Computed values

Formula & Symmetry & System & Theory & Remark & Result & observed \\
\hline
aluminum tetraoxycarbide & Cmc2_1 & -1% [010] uniaxial strain & DFT-r2SCAN & - & volume 12.3 Å³/atom & unstrained Al4CO4 (Cmc21): volume 12.46 Å³/atom (diffraction) \\
CaTi2Ir2 intermetallic & I4/mmm & pressurized to 7.5 GPa & DFT-PBEsol & - & volume 18.1 Å³/atom & - \\
CsNaMg2SbAs & Imm2 & - & DFT-r2SCAN & - & static permittivity 13.6 & - \\
SnCd4Se5 & I-4 & +3% biaxial strain in the (001) plane, other dimensions held & DFT-r2SCAN & - & static permittivity 12.6 & - \\
In5SnSb3Te & P1 & -3.6% uniaxial strain along [010] & DFT-HSE06 & - & computed band gap 0.21 eV & - \\
titanium vanadium aluminum carbide (Ti3V3Al2C4) & P-3m1 & - & PET-MAD-S 1.6 (machine-learned potential) & - & elastic constant C44 144.7 GPa; Poisson's ratio (Hill average) 0.169; longitudinal speed of sound in a polycrystal 8.523 km/s; transverse speed of sound in a polycrystal 5.380 km/s; elastic Debye temperature 774.5 K & - \\
Ir2NiPt2 intermetallic & R-3m & - & DFT-PBEsol & - & density of states within about 0.2 eV of the Fermi level 1.384 states/eV per atom; spin polarisation near the Fermi level -19.13 %; shear modulus (Hill average) 141.3 GPa; Young's modulus (Hill average) 367.2 GPa; elastic constant C11 530.8 GPa; elastic constant C12 220.8 GPa & - \\
SrAgI2Br & C2 & on the lattice of BaAgI2Br & DFT-PBEsol & without LO-TO splitting & top optical phonon 137 cm-1 & - \\
ordered CaS0.5Te0.5 & P4/mmm & - & DFT-PBEsol & - & volume 27.0 Å³/atom & - \\
silver copper hafnium selenide (AgCuHfSe3) & Cmcm & constrained to the InCuHfSe3 lattice & DFT-HSE06 & - & computed smallest direct gap 0.791 eV & - \\
Zr2Zn2AlIn3 & Fmmm & - & DFT-HSE06 & - & volume 19.3 Å³/atom & - \\
BeHgGeSe4 & I-4 & - & DFT-HSE06 & - & computed smallest direct gap 1.734 eV & - \\